LaCmS3 (Pnma) / r2SCAN / theoretical band gap 1.20 eV
C7H4NO4Rh (P21/c) / r2SCAN+rVV10 / theoretical band gap 1.85 eV
Fe2Ni9Zn (P4/mmm) / r2SCAN / theoretical band gap 0.00 eV
K3Mn2F7 (I4/mmm) / HSE06 / theoretical band gap 4.98 eV
InTiIr2 (I4/mmm) / r2SCAN / theoretical band gap 0.00 eV
NpAuRb2O6 (I4/mmm) / HSE06 / theoretical band gap 2.25 eV
PuNpN3 (C2/m) / HSE06 / theoretical band gap 0.14 eV
Al3GaN4 (Pmn2_1) / GW (G0W0@r2SCAN) / theoretical band gap 5.59 eV; vs experiment: Al0.75Ga0.25N (alloy, wurtzite, P63mc): band gap = 5.25 eV (film, 300 K, deep-UV photoluminescence)
C12H15Cl2NO2S (Cc) / HSE06 / theoretical band gap 4.82 eV
NaSi17 (Fd-3m) / HSE06 / theoretical band gap 0.00 eV
K3Cd2OsO6 (C2/m) / HSE06 / theoretical band gap 2.37 eV
C26H20N4O18Tb2 (P-1) / r2SCAN+rVV10 (remark: 4f levels left out) / theoretical band gap 3.44 eV
BaCuP2O7 (P-1) / HSE06 / theoretical band gap 4.32 eV
PdTiSe4 (P2/m) / HSE06 / theoretical band gap 0.00 eV
PbTe (P6_3/mmc) / HSE06 / theoretical band gap 0.55 eV; vs experiment: PbTe (phase not stated): band gap = 0.29 eV (300 K, thermal band gap)
Sn2Al3IrLa3 (P-62m) / r2SCAN / theoretical band gap 0.00 eV
Ca3NpN4 (I4/mmm) / HSE06 / theoretical band gap 2.68 eV
olivine-type Mn2SiS4 / r2SCAN / theoretical band gap 1.43 eV
In2Nd2BaO7 (P4_2/mnm) / HSE06 (remark: 4f levels left out) / theoretical band gap 4.03 eV
Ru2V2SbAs (Pm) / r2SCAN / theoretical band gap 0.35 eV
Fe2AlO5B (Pbam) / HSE06 / theoretical band gap 2.78 eV
Pd2ZrSe3 (P21/m) / HSE06 / theoretical band gap 0.00 eV
C9H8N4O2S (P-1) / HSE06 / theoretical band gap 2.57 eV
BaCaAg2 (P4/mmm) / r2SCAN / theoretical band gap 0.00 eV